Simulation summary

| crystal | space group | system | theory | remark | result | lab value |
|---|---|---|---|---|---|---|
| 9R-BaSiO$_3$ | - | ε$_{biax}$ = +2.4% in the (11-20) plane, all other strains zero | r2SCAN | - | mean distance to the closest neighbouring atom 2.025 Å; shortest Si nearest-neighbour distance 1.804 Å; first-shell Si bond distance (max.) 1.926 Å | - |
| ZnTe | I4/m | - | r2SCAN | - | average volume per atom 34.0 Å³ per atom | ZnTe (F-43m): volume = 28.22 Å³/atom (diffraction) |
| rutile-type RuO$_2$ | - | ε$_{biax}$ = +3% in the (110) plane, all other strains zero | GFN1-xTB (tight binding) | - | minimum optical phonon frequency ω$_{min}$ at the Γ point (imaginary modes negative) 95.66 cm^-1 | - |
| Ti3Ru3BP2 | P-62m | on the lattice of Sc3Ru3BP2 | r2SCAN | - | DOS within ~0.2 eV of E$_F$ 0.921 states/eV per atom | - |
| Ba$_2$SrCaSb$_2$ | P-4m2 | - | HSE06 | - | calculated band gap 0.00 eV | - |
| InGeSb$_2$ | R-3m | - | PBEsol | - | minimum optical phonon frequency ω$_{min}$ at the Γ point (imaginary modes negative) 91.08 cm^-1 | - |
| InSiTe$_2$S | C2 | - | rVV10 | - | ΔH$_f$ -0.34 eV/atom | - |
| Ga$_4$SiO$_4$ | I-4 | - | GFN1-xTB (tight binding) | - | isotropic shear modulus μ (Hill approximation) 19.47 GPa; Hill-averaged Young's modulus 52.51 GPa; elastic stiffness constant C$_{11}$ 71.23 GPa; elastic stiffness constant C$_{12}$ 42.62 GPa; elastic stiffness constant C$_{13}$ 49.85 GPa; elastic stiffness constant C$_{33}$ 109.5 GPa | - |
| LaZrC | Pmmn | - | rev-vdW-DF2 | doubtful: it includes the strain energy of another functional's geometry | ΔH$_f$ -0.44 eV/atom | - |
| Rb$_2$CdF$_2$I$_2$ | I4/mmm | (001) biaxial strain, ε = -1.5% | SOGGA | - | average volume per atom 27.1 Å³ per atom | - |
| CdZn$_3$S$_2$Se$_2$ | Amm2 | - | r²SCAN+rVV10 | - | ΔH$_f$ -0.86 eV/atom | - |
| Ta$_2$MoN$_3$ | R32 | +2% [0001] uniaxial strain | PBEsol | - | minimum optical phonon frequency ω$_{min}$ at the Γ point (imaginary modes negative) 198.0 cm^-1 | - |
| Zr$_4$PdAu | Cmmm | - | HSE06 | - | bulk modulus 128 GPa | - |
| InSnSb | P6$_3$mc | +2.4% [0001] uniaxial strain | HSE06 | - | DOS within ~0.2 eV of E$_F$ 0.356 states/eV per atom; strain energy 2.617 meV per atom; axial stress under uniaxial loading (tensile positive) 1.082 GPa | - |
| Lu$_2$Si$_2$O$_7$ | C2/m | - | AM05 | - | average electronic part of the relative permittivity 3.276; static refractive index n(0) averaged over directions 1.810 | Lu2Si2O7 (C2/m): refractive index = 1.74 (Ce-doped) |
| FePt$_2$Ni | P4/mmm | -2.25% [001] uniaxial strain | PBEsol | - | average volume per atom 13.1 Å³ per atom | - |
| Li$_2$PbF$_6$ | P-31m | - | mBEEF | doubtful: it includes the strain energy of another functional's geometry | ΔH$_f$ -2.62 eV/atom | - |
| HfPdCuSi$_2$ | I-4m2 | - | PBEsol | - | average volume per atom 14.6 Å³ per atom | - |
| Ta$_2$Cu$_2$Si$_2$AsP | P4mm | same cell size and shape as Zr$_2$Cu$_2$Si$_2$AsP | r2SCAN | - | DOS within ~0.2 eV of E$_F$ 0.386 states/eV per atom | - |
| KLi$_2$As | R3m | - | r2SCAN | doubtful | direction-averaged hole mass m$_h$ (harmonic mean) 0.539 m_e | - |
| Y$_2$GeO$_5$ | Cmc2$_1$ | - | PBEsol | - | CBM effective mass 0.53 m_e | - |
| NaGeO$_6$I | P312 | (0001) biaxial strain, ε = -2% | PBEsol | - | strain energy 10.07 meV per atom; average in-plane stress (tensile positive) -6.476 GPa | - |
| NiAs-type BaO | P6$_3$/mmc | (10-10) biaxial strain, ε = -1% | vdW-DF2 | - | minimum optical phonon frequency ω$_{min}$ at the Γ point (imaginary modes negative) 76.41 cm^-1 | - |
| SrMgPtGe$_2$ | I-4m2 | (001) biaxial strain, ε = +1.5% | r²SCAN+D3(BJ)-ATM | - | average volume per atom 20.6 Å³ per atom | - |